- Ru4Al3Si (space group Pmmm): PBEsol Debye temperature (elastic) 545.9 K
- TaZnGaSi (space group I-4m2): HISS Debye temperature (elastic) 430.1 K
- trigonal intermetallic NbVMo (space group P3m1): HSE06 bulk modulus B_0 214 GPa; vs measured: NbVMo (alloy, Im-3m): bulk modulus 223.1 GPa (from elastic constants measured by in-situ neutron diffraction)
- Sr4Ti3O10 (space group I4/mmm), -1.6% biaxial strain in the (110) plane: HSE06 computed E_g^dir 3.627 eV
- rhombohedral sodium thallium indium fluoride Na₂TlInF₆ (space group R3): r2SCAN unit-cell edge length a 5.886 Å, unit-cell parameter c 15.90 Å, ρ 5.005 g cm⁻³, mean nearest-neighbour (NN) spacing 2.176 Å, d_min(In–first shell) 2.079 Å, longest In bond length in the first coordination shell 2.104 Å
- rhombohedral In₄HgAs₄Se (space group R3m): HSE06 computed energy band gap 0.27 eV
- trigonal magnesium silver chloride MgAgCl₃ (space group P3̄1m), (112̄0)-plane biaxial strain: -1.2%: r2SCAN (remark: without LO-TO splitting) highest optical phonon frequency at Γ 298 cm^-1
- LuZr3N4 (space group Pm-3m): N12-SX density of states within about 0.2 eV of the Fermi energy 0.209 states/eV per atom
- BaTiMnAs2O (space group Pmmm): HISS density of states within about 0.4 eV of the Fermi energy 0.126 states/eV per atom, spin polarization near the Fermi level 6.41 %, maximum site-projected spin moment 4.154 Bohr magnetons
- wurtzite CdTe (space group P63mc), +0.5% uniaxial strain along [0001]: HSE06 softest optical mode frequency at q = 0 (negative if unstable) 30.68 cm^-1
- tetragonal intermetallic Mg₂Y₃Ag (space group P4/mmm), fixed Mg₂Sc₃Ag cell: optB88-vdW computed energy band gap 0.00 eV
- orthorhombic tantalum niobium antimonide TaNb₂Sb₃ (space group Imm2), at 1.5 GPa: PBEsol softest optical mode frequency at q = 0 (negative if unstable) 42.95 cm^-1
- CuAgGa4As2S4 (space group C222): PBEsol G_H 31.67 GPa, isotropic Young's modulus in the Voigt–Reuss–Hill (VRH) scheme 83.17 GPa, highest phonon frequency at q = 0 for the cell used in the calculation 338.6 cm^-1, ΔH_mix relative to CuGa₂AsS₂ (I4̄m2) and AgGa₂AsS₂ (I4̄m2) 4.512 meV atom⁻¹, Poisson's ratio (Hill) 0.313, speed of sound (longitudinal, polycrystalline) 4.882 km s⁻¹
- orthorhombic hafnium tantalum nitride Hf₃TaN₄ (space group Pmm2), uniaxially strained by +1.5% along [100]: HSE06 density of states within about 0.2 eV of the Fermi energy 0.270 states/eV per atom
- SrAg2Se2 (space group P-3m1): BLYP computed E_g^dir 0.475 eV
- hexagonal YFCl₂ (space group P6₃/mmc): PET-MAD-S 1.6+D3(BJ) (machine-learned potential) cell volume per atom 21.4 Å^3/atom
- trigonal copper cobalt germanide Cu₃Co₄Ge₂ (space group P3̄m1): PET-OMat-S (machine-learned potential) (remark: without LO-TO splitting) highest optical phonon frequency at Γ 258 cm^-1
- tetragonal intermetallic LaTaNbIr₂ (space group I4̄m2): PBEsol cell volume per atom 20.8 Å^3/atom
- hexagonal Nb₃AsP₂ (space group P6̄m2): LDA density of states within about 0.2 eV of the Fermi energy 0.281 states/eV per atom
- cubic nickel tin nitride Ni₃SnN (space group Pm3̄m), biaxially strained by +3% in the (111) plane, cell otherwise fixed: r2SCAN computed energy band gap 0.00 eV
- monoclinic Ga₃InSbAs₃ (space group Pm): SevenNet-0 (machine-learned potential) bulk modulus B_0 48 GPa
- SrLaPSe (space group R3m), -0.8% biaxial strain in the (0001) plane: r2SCAN softest optical mode frequency at q = 0 (negative if unstable) 95.02 cm^-1, relative permittivity ε_r (electronic contribution, averaged over directions) 7.341, polarization-averaged long-wavelength refractive index 2.709
- hexagonal BCl₃ (space group P6₃/m), at 4 GPa: rVV10 softest optical mode frequency at q = 0 (negative if unstable) 73.28 cm^-1
- VNb2Mn3 (space group P4/mmm): PBEsol heat of formation -0.17 eV per atom